Calculated properties

trigonal C1 Ti1 W1 (space group P-3m1) by PET-MAD-S 1.6 (machine-learned potential) → second-order elastic constant C<sub>44</sub> 77.69 GPa, ν<sub>VRH</sub> 0.283, polycrystalline longitudinal sound velocity 5.775 km s⁻¹, polycrystalline transverse sound velocity 3.178 km s⁻¹, θ<sub>D</sub>^el 452.7 K
tetragonal Ag1 Cd1 Cu1 Ge1 S4 (space group I-4) by PBEsol (remark: without LO-TO splitting) → highest-frequency Γ mode without LO–TO splitting 362 1/cm
PtSi (space group Pm-3m), on the lattice of RuSi by HSE06 → calculated band gap 0.00 eV; vs measured: unstrained PtSi (B31, Pnma): band gap 0 eV (a metal, no gap)
HfTi2Zr6Ag3 (space group Cmmm) by r2SCAN → formation energy -0.06 eV per atom
orthorhombic Al2 Bi3 Ga2 P1 (space group Amm2) by optB86b-vdW (remark: doubtful: it includes the strain energy of another functional's geometry) → formation energy -0.01 eV per atom
Al1 As1 by TM → calculated band gap 1.44 eV; vs measured: band gap 2.15 eV (zinc blende, 300 K, indirect)
orthorhombic Mg1 Sb2 Sn2 (space group Cmc2<sub>1</sub>) by MACE-MPA-0 (machine-learned potential) → atomic volume 28.9 Å^3/atom
D019 Fe3Ga (space group P63/mmc), +0.8% uniaxial strain along [0001] by r2SCAN → atomic volume 12.2 Å^3/atom; vs measured: unstrained Fe3Ga (Pm-3m): volume 12.67 Å³/atom (diffraction)
ScAgTe2 (space group P3m1) by SevenNet-0 (machine-learned potential) → formation energy -0.80 eV per atom
Ti3MoGe2 (space group P2/m) by N12 → density of states within about 0.4 eV of the Fermi energy 0.709 states/eV per atom
tetragonal Dy1 Pt1 Si3 (space group I4mm) by MACE-MPA-0 (machine-learned potential) → formation energy -0.75 eV per atom
tetragonal Ag1 Mo2 Ru1 (space group P4mm) by HSE06 (remark: doubtful: it includes the strain energy of another functional's geometry) → formation energy 0.46 eV per atom